Simulation summary

Compound & Symmetry & System & measured & Method & Calculated smallest direct gap [eV] \\
\hline
Na2La4Ta2S11O & P1 & at 3 GPa & - & DFT-HSE06 & 2.338 \\
Cu2MgSiTe4 & I-4, #82 & - & - & DFT-HSE06 & 1.670 \\
RbKCaSnO4 & P2/m, #10 & - & - & DFT-PBEsol & 2.137 \\
magnesium metaniobate (MgNb2O6) & Amm2, #38 & - & MgNb2O6 (Pbcn): optical gap = 4.2 eV (single crystal, 15 K, optical absorption edge) & DFT-PBEsol & 3.447 \\
CsLuO2 & P63/mmc, #194 & - & - & r2SCAN+SOC & 3.287 \\
aluminum orthoniobate (AlNbO4) & Pnc2, #30 & - & - & GW (G0W0 from HSE06) & 5.742 \\
Zn5Tl2S8 & I-4m2, #119 & - & - & DFT (LDA) & 0.592 \\
Tl2Ga2S3Te & P3m1, #156 & at a pressure of 1 GPa & - & GW (G0W0 from PBE) & 0.314 \\